DFT results

PBEsol run on rock-salt ScSb [Fm-3m, no. 225] finished: mean atomic volume = 24.4 Å3/atom; vs experiment: volume 25.05 Å³/atom (diffraction)